DFT results

We ran MACE-MPA-0 (machine-learned potential) on Ga2AsBi in R3m and found that its ΔE_f is -0.11 eV per atom.
When melilite-type Ba₂CoSi₂O₇ (FM ordering) is calculated with DFT (PBE) (remark: doubtful: it includes the strain energy of another functional's geometry), the ΔE_f is -2.53 eV per atom.
When Zr3Al3C5 in P63/mmc is calculated with DFT (PBEsol), the ΔE_f is -0.60 eV per atom.
When LiGa₂ in Fm3̄m, cubic is calculated with RPBE, the ΔE_f is -0.02 eV per atom.
When Rb₃K₃MnO₄ in P6₃mc, hexagonal is calculated with PBE+U, the ΔE_f is -1.38 eV per atom.
When Ga2Al2PAs3 in Amm2 is calculated with PET-MAD-S 1.6+D3(BJ) (machine-learned potential), the ΔE_f is -0.54 eV per atom.
We ran DFT (PBE) on ordered Ga₀.₅Al₀.₅Sb₀.₇₅As₀.₂₅ in Amm2, orthorhombic and found that its ΔE_f is -0.21 eV per atom.
We ran DFT-LDA on Heusler TiCo₂Sn and found that its ΔE_f is -0.44 eV per atom. Measurements on TiCo2Sn (Fm-3m) find a formation enthalpy of -154 kJ/mol (powder, 298 K, high-temperature direct synthesis calorimetry).
We ran DFT (PBE) on La2Ni2In in Pbam and found that its ΔE_f is -0.46 eV per atom.
We ran DFT (PBEsol) on Ti₃TaSi₄ in Pmmm, orthorhombic and found that its ΔE_f is -0.54 eV per atom.
We ran r2SCAN meta-GGA on CoPtNi₂ in Pmmm, orthorhombic (remark: doubtful: it includes the strain energy of another functional's geometry) and found that its ΔE_f is -0.05 eV per atom.
We ran DFT (PBE) on SnZn₄S₃Se₂ in R3m, rhombohedral and found that its ΔE_f is -0.62 eV per atom.
We ran SevenNet-0+D3(BJ) (machine-learned potential) on ordered Mg₀.₄Zn₀.₆O in R3m, rhombohedral and found that its ΔE_f is -1.98 eV per atom.
We ran DFT (PBEsol) on Cu2InAlO4 in P2/m and found that its ΔE_f is -1.61 eV per atom.
We ran DFT (PBE) on niobium pentoxide in Pbam, orthorhombic and found that its ΔE_f is -2.67 eV per atom. Experiment gives Nb2O5 (phase not stated) a formation enthalpy of -455.2 kcal/mol (298 K, combustion calorimetry).
We ran r2SCAN meta-GGA on NaPb in P4/mmm, tetragonal and found that its ΔE_f is -0.23 eV per atom. In experiments on NaPb (I41/acd), the formation enthalpy is -45.9 kJ/mol, or -0.238 eV/atom (298 K).
When SnSrTi₂O₆ in P4mm, tetragonal is calculated with r2SCAN meta-GGA (remark: doubtful: it includes the strain energy of another functional's geometry), the ΔE_f is -2.89 eV per atom.
We ran SevenNet-0+D3(BJ) (machine-learned potential) on GaAlAsSb in P3m1 and found that its ΔE_f is -0.22 eV per atom.
We ran PET-OMat-S (machine-learned potential) on Ni₂CuSn in P3m1, trigonal and found that its ΔE_f is -0.11 eV per atom.
When ordered In₀.₆Al₀.₄As in Cm, monoclinic is calculated with DFT-LDA (remark: doubtful: it includes the strain energy of another functional's geometry), the ΔE_f is -0.31 eV per atom.
We ran PBE+U on elpasolite Cs₂KCrF₆ and found that its ΔE_f is -3.14 eV per atom.
We ran DFT-LDA on monoclinic copper(II) fluoride in P2₁/c, monoclinic (remark: not the ground state; doubtful: it includes the strain energy of another functional's geometry) and found that its ΔE_f is -1.61 eV per atom. In experiments on it, the formation enthalpy is -542.7 kJ/mol (298 K).
We ran DFT-LDA on lithium tantalate in R3̄c, rhombohedral (remark: doubtful: it includes the strain energy of another functional's geometry) and found that its ΔE_f is -3.00 eV per atom. When LiTaO3 (hexagonal, R3c) is measured, the formation enthalpy is -1419.2 kJ/mol (298 K).
When GaAl2BN4 in Pmm2 is calculated with r2SCAN meta-GGA, the ΔE_f is -1.03 eV per atom.
When BaSr2Sn3O6 in C2 is calculated with DFT-LDA, the ΔE_f is -2.28 eV per atom.
We ran PBE+D3 on rock-salt LiCl in Fm-3m (remark: doubtful: it includes the strain energy of another functional's geometry) and found that its ΔE_f is -1.98 eV per atom. Experiment gives LiCl (Fm-3m) a formation enthalpy of -408.5 kJ/mol (compiled standard enthalpy).
We ran DFT (PBEsol) on ordered TiGe₀.₂₅Si₁.₇₅ in C2, monoclinic and found that its ΔE_f is -0.64 eV per atom.
We ran DFT-LDA on Ge₂SbAlTe₅ in P3m1, trigonal and found that its ΔE_f is -0.17 eV per atom.
We ran DFT (PBEsol) on CuCoAl₂ in Fm3̄m, cubic and found that its ΔE_f is -0.37 eV per atom.
We ran PET-MAD-S 1.6 (machine-learned potential) on K2HgBiF6 in Fm-3m and found that its ΔE_f is -2.32 eV per atom.
When Au₄TiS₄ in I4̄2m, tetragonal is calculated with DFT (PBEsol), the ΔE_f is -0.27 eV per atom.
We ran DFT (PBEsol) on SnZnSe₂ in R3̄m, rhombohedral and found that its ΔE_f is -0.40 eV per atom.